We ran r2SCAN on trigonal Ag1 In3 La6 Te14 in P3 and found that its calculated density is 6.31 g/cc, its E_compound − E_competing phases is 29 meV atom⁻¹ and its cohesive energy per atom is 4.03 eV/atom.
We ran r2SCAN, for the best-conducting or the mean polarisation on hexagonal Mg1 Pt1 Sn1 in P6_3mc (remark: above a zero of ε1 at 3.16 eV that is too damped to count) and found that its E_pl of the lowest plasmon mode (best-conducting or average polarization) is 14.54 eV.
We ran Boltzmann equation in the hybrid HSE06 on rhombohedral B1 Mo1 O3 in R-3c (temperature: 300) (remark: without scattering by spins) and found that its HSE06-BTE ⟨κ_l⟩ at 300 K is 36.16 W m-1 K-1, its lowest directional lattice thermal conductivity at 300 K from the Boltzmann transport equation with HSE06 is 33.37 W m-1 K-1 and its lattice thermal conductivity anisotropy ratio κ_max/κ_min at 300 K (BTE, HSE06) is 1.13.
We ran r2SCAN+rVV10 on monoclinic As1 B1 F4 Zn2 in C2 and found that its heat of formation is -2.08 eV/atom.
We ran r2SCAN on Li2MgNb4O8 in R-3m and found that its calculated density is 5.57 g/cc and its cohesive energy per atom is 6.19 eV/atom.
When Sr3Ge2P2 in P21/m is calculated with r2SCAN+rVV10, the computed VBM–CBM gap is 0.00 eV.
When senarmontite (antimony(III) oxide) is calculated with r2SCAN, the net magnetization is 0.00 μ_B/atom.
When the (0001) surface of Al2H3F3 in R32 is calculated with r2SCAN, the surface formation energy is 0.83 J/m^2.
We ran r2SCAN+rVV10 on orthorhombic Ca1 Na2 O4 in Immm and found that its calculated density is 2.45 g/cc, its E_compound − E_competing phases is 76 meV atom⁻¹ and its cohesive energy per atom is 3.87 eV/atom.
When monoclinic Ba1 Bi1 Mg2 Sb1 in P2/m is calculated with r2SCAN, the heat of formation is -0.88 eV/atom.
When BS in C2/m (temperature: 300) is calculated with Boltzmann equation in r2SCAN+rVV10, the r2SCAN+vdW average phonon linewidth-to-frequency ratio at 300 K is 0.3 % and the r2SCAN BTE coherent share of κ_lat at 300 K is 0.14 %.
We ran r2SCAN on tetragonal As4 Cu1 Sc1 Si2(121) surface in I-4 (remark: perhaps lowered by a distortion) and found that its surface formation energy is 0.71 J/m^2.
We ran r2SCAN+U on rhombohedral Cu1 Mo1 O2 in R-3m and found that its mean atomic volume is 13.0 Å^3/atom.
When Tl2NiMnO6 in R3 is calculated with r2SCAN+U, the vertical energy gap from the conduction band edge to the next band up is 1.59 eV, the minimum energy spacing between the highest and second-highest valence bands near the band edge is 0.00 eV, the minimum eigenvalue of the hole effective-mass tensor is 1.54 m_0, the effective hole mass m_h* along the direction of largest mass is 1.62 m_0, the depth of the highest opposite-spin valence state below the valence band maximum is 0.42 eV and the energy separation to the next band at the valence band maximum is 0.32 eV.
We ran r2SCAN+U on monoclinic La1 Na1 O6 Ta1 V1 in Pc and found that its highest magnetic moment on any atom is 1.47 μB, its magnetisation μ_0M is 0.00 T and its E(lowest non-FM order) − E(FM) is -20 meV per magnetic atom.
We ran anisotropic Eliashberg theory in PBEsol on trigonal As1 P2 Ru3 Ti3 in P3 and found that its anisotropic Eliashberg T_c is 16.6 K.
In the lab, Bi2Te3 (R-3m) shows a volume of 33.95 Å³/atom (diffraction). When rhombohedral bismuth(III) telluride is calculated with r2SCAN+rVV10, the mean atomic volume is 35.1 Å^3/atom.
We ran rev-vdW-DF2 on rhombohedral N1 Zr2 in R-3m and found that its net magnetization is 0.00 μ_B/atom.
When tetragonal Ag2 O4 Si1 Zn1 in I-4 is calculated with r2SCAN, the minimum energy spacing between the highest and second-highest valence bands near the band edge is 0.09 eV, the minimum eigenvalue of the hole effective-mass tensor is 2.53 m_0, the effective hole mass m_h* along the direction of largest mass is 6.38 m_0, the depth of the highest opposite-spin valence state below the valence band maximum is 0.00 eV and the energy separation to the next band at the valence band maximum is 0.30 eV.
When rhombohedral ordered Sn0.5Ge0.5Se in R3m is calculated with HSE06+D3, the mean atomic volume is 24.7 Å^3/atom.
When B2 cobalt aluminide in Pm-3m is calculated with r2SCAN, with independent particles, the k (film, λ = 193 nm) is 2.01, the n_film(193 nm) is 2.47 and the thickness giving an optical density (OD) of 3 at a wavelength of 193 nm is 51 nm.
We ran r2SCAN on orthorhombic Ca1 Ir1 Rh1 in Cmcm and found that its calculated density is 10.52 g/cc, its E_compound − E_competing phases is -4 meV atom⁻¹, its cohesive energy per atom is 5.38 eV/atom and its density of states at the Fermi level is 0.70 per eV per atom.
When monoclinic O5 Sb2 Ti1 in P2_1/m is calculated with HSE06, the heat of formation is -1.97 eV/atom.
When cubic Al1 Zn3 in Pm-3m is calculated with G0W0@r2SCAN, the τ_e at 2 eV (G₀W₀) is 15.0 fs, the hot-electron inelastic mean free path at 2 eV calculated with G0W0 is 24.4 nm, the hot-electron inelastic mean free path at 5 eV calculated with G0W0 is 5.1 nm, the G0W0 quasiparticle lifetime of holes 2 eV below the Fermi level is 12.2 fs and the hole λ_inel (2 eV, G₀W₀) is 16.8 nm.
When Mg3Ta6O11 in P-3m1 is calculated with r2SCAN, Reuss's bound at 300 K, the Reuss bulk modulus K_R at 300 K (r2SCAN) is 197.7 GPa.
We ran HSE06, with r2SCAN's spin-orbit correction on SiAs12O20 in I-4 (wavelength: 248, thickness: 2000, diameter: 50, bias: 3, gap: HSE06, bands: semilocal) and found that its computed photodiode band gap is 4.89 eV.
We ran r2SCAN+U on tetragonal Cu2 Ni1 O4 Zn1 in P4_122 and found that its mean atomic volume is 9.7 Å^3/atom.
We ran r2SCAN+rVV10 on trigonal Al3 K1 P4 Sn1 in P3m1 and found that its net magnetization is 0.00 μ_B/atom.
When the (010) surface of InAl2Sb3 in Cmc21 is calculated with r2SCAN+rVV10, the surface formation energy is 0.60 J/m^2.
When hexagonal Tc (technetium) in P6_3/mmc is calculated with r2SCAN, the heat of formation is 0.00 eV/atom.
We ran r2SCAN on monoclinic C5 Ti4 V1 in C2/m and found that its shear modulus of elasticity is 206 GPa and its modulus of elasticity in tension is 494 GPa.
In the lab, Y2Zr2O7 (Fm-3m) shows a formation enthalpy of -985.18 kcal/mol (298 K). We ran r2SCAN on yttrium zirconate pyrochlore and found that its heat of formation is -3.78 eV/atom.